MgZnSe2 (R-3m)
functional: DFT (LDA)
volume: 19.1 Å³/atom

HfMo2Se6 (P-3m1)
functional: rev-vdW-DF2
density: 7.279 g/cm³
mean distance to the nearest neighbour: 2.594 Å
lattice constant a: 3.471 Å
lattice constant c: 18.45 Å
mean distance from the Mo site to its 6 nearest neighbours: 2.577 Å

FeNi2 (#65)
functional: DFT-PBEsol
volume: 10.7 Å³/atom

Sn3S5Se (P3m1)
functional: DFT-PBE
theoretical band gap: 0.76 eV

NaMgSb (P4/nmm)
functional: MS2
theoretical smallest direct gap: 1.359 eV

chalcopyrite magnesium silicon nitride (#122)
functional: HSE06@PBE
theoretical band gap: 4.76 eV
experimental value: MgSiN2 (wurtzite-type superstructure, orthorhombic, Pna21): band gap 5.6 eV (powder, X-ray absorption and emission spectroscopy)

ordered RbCl0.5Br0.5 (#123)
functional: DFT-PBE
lattice constant a: 4.098 Å
lattice constant c: 8.203 Å
density: 3.450 g/cm³
mean distance to the nearest neighbour: 3.531 Å
shortest distance from Cl to its first shell of neighbours: 3.511 Å
longest distance from Cl to its first shell of neighbours: 3.511 Å

Pb2ZrTaO6 (P4/mmm)
functional: MACE-MPA-0 (machine-learned potential)
bulk modulus: 153 GPa

MgSiAs2 (magnesium silicon arsenide) (#166)
functional: DFT-PBE
density of states within about 0.2 eV of the Fermi level: 0.436 states/eV per atom
mean Fermi velocity: 6.263 10⁵ m/s

H2TaNbO6 (#15)
functional: DFT-PBE
density: 4.747 g/cm³
mean distance to the nearest neighbour: 1.508 Å
lattice constant a: 5.544 Å
lattice constant b: 9.500 Å
lattice constant c: 9.912 Å
β of the conventional cell: 94.68 °

FeCoF4 (#65)
functional: DFT-PBE
largest spin moment on one atom: 3.468 μB

La2TiVO6 (#225)
functional: DFT-HSE06
largest spin moment on one atom: 1.692 μB

Hf3ZrN4 (C2/c)
functional: DFT (LDA)
remark: doubtful: it includes the strain energy of another functional's geometry
formation energy: -2.20 eV/atom

NaFeMnO4 (#74)
functional: DFT-PBE
longest distance from Na to its first shell of neighbours: 2.175 Å

V2CB (#123)
functional: DFT-PBE
density: 5.534 g/cm³
mean distance to the nearest neighbour: 2.101 Å
lattice constant a: 2.984 Å
lattice constant c: 4.203 Å
mean distance from the B site to its 6 nearest neighbours: 2.107 Å

SnNF (#216)
functional: DFT-PBE
theoretical band gap: 0.38 eV

Cd5ZnS3Se3 (#156), -1% (0001) biaxial strain
functional: DFT (LDA)
volume: 24.1 Å³/atom

MnO2 (manganese(IV) oxide) (#102), uniaxial strain ε = +1% along [110]
functional: mBJ
largest spin moment on one atom: 2.519 μB
experimental value: unstrained MnO2 (P42/mnm): ordered moment 2.34 μB (for Mn)

SnZrSiO6 (P2)
functional: PBE0@PBE
theoretical smallest direct gap: 5.987 eV

WSSe (#187), ordered P-6m2 structure with 5% unlike-atom pairs
functional: GFN1-xTB (tight binding)
volume: 17.9 Å³/atom

TaSi2C3 (#119)
functional: DFT-r2SCAN
formation energy: -0.01 eV/atom

ordered Ga0.5Al1.5O3 (#155)
functional: DFT-r2SCAN
remark: doubtful: it includes the strain energy of another functional's geometry
energy relative to the R3 order: 7.715 meV/atom

Sr2H2ClBr (#99), +6.75% [110]/[001] shear strain
functional: GW (G₀W₀@PBE)
theoretical band gap: 5.88 eV

cryolite-type sodium hexafluoroscandate
functional: PW91
theoretical smallest direct gap: 7.133 eV

CsCdClI2 (#47), +0.5% (010) biaxial strain
functional: DFT-PBE
remark: doubtful
mean electron effective mass: 0.26 m_e

In5AlSbPAs4 (#6)
functional: DFT (LDA)
remark: doubtful: it includes the strain energy of another functional's geometry
formation energy: -0.18 eV/atom

AlTaO4 (aluminium tantalate) (#115)
functional: DFT-PBEsol
volume: 9.8 Å³/atom
experimental value: AlTaO4 (C2/m): volume 11.73 Å³/atom (diffraction)

ZrSiS4 (#166)
functional: DFT-PBEsol
density of states within about 0.2 eV of the Fermi level: 0.444 states/eV per atom

Mg2PtPd (#225), uniaxial strain ε = +0.5% along [111]
functional: DFT-r2SCAN
volume: 15.6 Å³/atom

WNbSe2Te2 (P3m1)
functional: rev-vdW-DF2
remark: doubtful
density of states within about 0.4 eV of the Fermi level: 0.459 states/eV per atom

WSeTe (P-6m2), +2% biaxial strain in the (0001) plane
functional: vdW-DF-cx
remark: doubtful
hole mass (harmonic mean over directions): 0.760 m_e

GeSc2Se2Te2 (#44)
functional: PET-MAD-S 1.6 (machine-learned potential)
lowest optical phonon at the zone centre (negative if imaginary): -89.30 cm⁻¹